Calculated properties

BLYP run on Ba2SH2 (P-3m1, No. 164), 8 GPa (remark: without LO-TO splitting) finished: highest zone-center phonon frequency = 872 cm-1
DFT (r2SCAN) run on Ir2PtAl4 (R-3m, No. 166) (remark: without LO-TO splitting) finished: highest zone-center phonon frequency = 372 cm-1
PET-OMat-S (machine-learned potential) run on In2GaP2Sb (P3m1, No. 156) (remark: without LO-TO splitting) finished: highest zone-center phonon frequency = 307 cm-1
PET-OMat-S (machine-learned potential) run on Hf2Ge (I4/mcm, No. 140), -2% (001) biaxial strain (remark: without LO-TO splitting) finished: highest zone-center phonon frequency = 247 cm-1
PET-OMAD-S+D3(BJ) (machine-learned potential) run on ordered Mg0.25Hg0.25Zn0.5S (P-4m2, No. 115) (remark: without LO-TO splitting) finished: highest zone-center phonon frequency = 395 cm-1
MACE-MPA-0 (machine-learned potential) run on TaCrC (P3m1, No. 156) (remark: without LO-TO splitting) finished: highest zone-center phonon frequency = 505 cm-1
PET-MAD-S 1.6+D3(BJ) (machine-learned potential) run on Cs2CaH2F2 (I4/mmm), at 1 GPa (remark: without LO-TO splitting) finished: highest zone-center phonon frequency = 1018 cm-1
DFT (r2SCAN) run on HgZn4Te5 (R3m), +3% uniaxial strain along [1-100] (remark: without LO-TO splitting) finished: highest zone-center phonon frequency = 193 cm-1
DFT (PBEsol) run on LaCo2Ga2 (I4/mmm, No. 139) (remark: without LO-TO splitting) finished: highest zone-center phonon frequency = 286 cm-1
DFT (PBEsol) run on Fe2Sb2O7 (C2/m, No. 12), using the Fe2As2O7 cell parameters (remark: without LO-TO splitting) finished: highest zone-center phonon frequency = 978 cm-1
vdW-DF3-opt1 run on NaAgLiSb (P6_3mc, No. 186), +1% (0001) biaxial strain (remark: without LO-TO splitting) finished: highest zone-center phonon frequency = 316 cm-1
DFT (LDA) run on rock-salt gallium monotelluride, ε = -3% along [111], all other strain components zero (remark: without LO-TO splitting) finished: highest zone-center phonon frequency = 107 cm-1; vs measured: unstrained GaTe (C2/m): highest zone-centre phonon = 284 cm⁻¹ (Raman scattering)